Computed values

With r²SCAN, we obtain for ordered Si0.5Sn0.5 (Cm, monoclinic) (uniaxially strained by +1.5% along [010]) a density of states within about 0.2 eV of the Fermi level of 0.032 states/eV per atom, an energy relative to the unstrained cell of 1.927 meV/atom and a uniaxial stress, positive in tension of 1.530 GPa.
Calculations on HgAg2Ge (F-43m, cubic) with GGA-PBEsol yield a density of states within about 0.2 eV of the Fermi level of 0.422 states/eV per atom and a mean Fermi velocity of 8.567 10⁵ m/s.
Experimentally, Pd3Co (phase not stated) has an ordered moment of 1.92 μB (for Co, neutron diffraction). Calculations on Pd3Co (P4/mmm, tetragonal) with WC yield a density of states within about 0.2 eV of the Fermi level of 1.560 states/eV per atom, a mean Fermi velocity of 1.995 10⁵ m/s, a spin polarisation near the Fermi level of -58.09 % and a largest spin moment on one atom of 2.061 μB.
With LAK, we obtain for TaSiC2 (P3m1) a density of states within about 0.2 eV of the Fermi level of 0.431 states/eV per atom and a mean Fermi velocity of 3.415 10⁵ m/s.
With GGA-PBEsol, we obtain for RhRu7 (Amm2, orthorhombic) (sheared by +3.6% between the [001] and [100] axes) a density of states within about 0.2 eV of the Fermi level of 0.827 states/eV per atom, an energy relative to the unstrained cell of 10.57 meV/atom and a shear stress of 7.153 GPa.
Calculations on NiPdFe6 (P4/mmm, tetragonal) with r²SCAN yield a density of states within about 0.2 eV of the Fermi level of 0.666 states/eV per atom, a spin polarisation near the Fermi level of -62.68 % and a largest spin moment on one atom of 2.972 μB.
Calculations on RuTiBa2O6 (Amm2, orthorhombic) (ε_biax = +1.5% in the (001) plane) with r²SCAN (remark: doubtful) yield a density of states within about 0.2 eV of the Fermi level of 0.141 states/eV per atom and a largest spin moment on one atom of 1.405 μB.
Calculations on Ti4C3N (Pm-3m, cubic) (keeping the Hf4C3N lattice) with GGA-PBE yield a density of states within about 0.2 eV of the Fermi level of 0.288 states/eV per atom, a shear modulus (Hill average) of 96.60 GPa, a Young's modulus (Hill average) of 216.7 GPa, an elastic constant C11 of 166.4 GPa, an elastic constant C12 of 59.87 GPa and an elastic constant C44 of 143.8 GPa.
With RPBE, we obtain for Al2Cu3 (C2/m, monoclinic) (ε_biax = +1.5% in the (001) plane) a density of states within about 0.2 eV of the Fermi level of 0.202 states/eV per atom, an energy relative to the unstrained cell of 1.914 meV/atom and a mean in-plane stress, positive in tension of 1.355 GPa.
With GFN1-xTB (tight binding), we obtain for ordered Si0.5Ge0.5 (P63/mmc, hexagonal) a density of states within about 0.2 eV of the Fermi level of 0.461 states/eV per atom, a mean Fermi velocity of 6.457 10⁵ m/s, a shear modulus (Hill average) of 35.15 GPa, a Young's modulus (Hill average) of 94.84 GPa, an energy relative to the Imm2 structure of 380.3 meV/atom and a Poisson's ratio (Hill average) of 0.349.
Experiment gives Co2MnSi (Fm-3m) an ordered moment of 3.57 μB (Heusler, for Mn). Calculations on Heusler Co2MnSi (Fm-3m, cubic) with LDA yield a density of states within about 0.2 eV of the Fermi level of 0.288 states/eV per atom, a mean Fermi velocity of 5.389 10⁵ m/s, a spin polarisation near the Fermi level of 97.24 % and a largest spin moment on one atom of 3.140 μB.
With GGA-PBEsol, we obtain for ordered TiSe0.5S0.5 (P-6m2, hexagonal) a density of states within about 0.2 eV of the Fermi level of 0.599 states/eV per atom and a mean Fermi velocity of 2.416 10⁵ m/s.
With vdW-DF-C09, we obtain for LiMo3Se6 (P-3m1) a density of states within about 0.2 eV of the Fermi level of 0.578 states/eV per atom.
As measured, Rh (Fm-3m) has a shear modulus of 147 GPa (fcc), a Young's modulus of 378 GPa, a C11 of 412.6 GPa (single crystal, 300 K) and a C12 of 194 GPa (single crystal). With GGA-PBE, we obtain for Rh (rhodium) (Fm-3m, cubic) a density of states within about 0.2 eV of the Fermi level of 1.371 states/eV per atom, a mean Fermi velocity of 5.854 10⁵ m/s, a shear modulus (Hill average) of 154.5 GPa, a Young's modulus (Hill average) of 386.7 GPa, an elastic constant C11 of 414.1 GPa and an elastic constant C12 of 182.0 GPa.
Calculations on AuAgSn2In2 (P-6m2) with SCAN (remark: doubtful) yield a density of states within about 0.2 eV of the Fermi level of 0.355 states/eV per atom.
With GGA-PBEsol, we obtain for Y4PSe3 (Pm-3m, cubic) (keeping the Y4PS3 lattice) (remark: doubtful) a density of states within about 0.2 eV of the Fermi level of 0.338 states/eV per atom.
Calculations on WS2 (tungsten disulfide) (P42/mnm, tetragonal) (keeping the SnS2 lattice) with GGA-PBEsol yield a density of states within about 0.2 eV of the Fermi level of 1.247 states/eV per atom.
Calculations on In4NAsSb2 (R3m) with GGA-PBE yield a density of states within about 0.2 eV of the Fermi level of 0.205 states/eV per atom.
With GGA-PBEsol, we obtain for SnPd2Li (Fm-3m, cubic) a density of states within about 0.2 eV of the Fermi level of 0.398 states/eV per atom, a mean Fermi velocity of 8.635 10⁵ m/s, a shear modulus (Hill average) of 25.16 GPa, a Young's modulus (Hill average) of 70.75 GPa, an elastic constant C11 of 131.2 GPa and an elastic constant C12 of 122.3 GPa.
Calculations on ReMoTe4 (P-6m2, hexagonal) with r²SCAN+rVV10 yield a density of states within about 0.2 eV of the Fermi level of 0.320 states/eV per atom, a spin polarisation near the Fermi level of 77.75 % and a largest spin moment on one atom of 1.006 μB.
When FeCo (Pm-3m) is measured, the ordered moment is 2.9 μB (for Fe). With GGA-PBEsol, we obtain for FeCo (I41/amd, tetragonal) a density of states within about 0.2 eV of the Fermi level of 1.183 states/eV per atom, a mean Fermi velocity of 2.476 10⁵ m/s, a spin polarisation near the Fermi level of -39.61 %, a largest spin moment on one atom of 2.438 μB, a Drude plasma energy (mean over directions) of 5.928 eV and a Drude plasma energy (in the basal plane) of 5.997 eV.
Calculations on Ti2PN (P4/mmm, tetragonal) with LDA yield a density of states within about 0.2 eV of the Fermi level of 0.576 states/eV per atom and a mean Fermi velocity of 5.167 10⁵ m/s.
Calculations on MoHfN2 (P-3m1, trigonal) with LDA (remark: doubtful) yield a density of states within about 0.2 eV of the Fermi level of 0.284 states/eV per atom and a mean Fermi velocity of 3.494 10⁵ m/s.
With rSCAN, we obtain for a sheet of NbTe2 (+2.4% biaxial strain in its plane) a density of states within about 0.2 eV of the Fermi level of 0.993 states/eV per atom, an energy relative to the unstrained cell of 11.50 meV/atom and a mean in-plane stress, positive in tension of 2.061 N/m.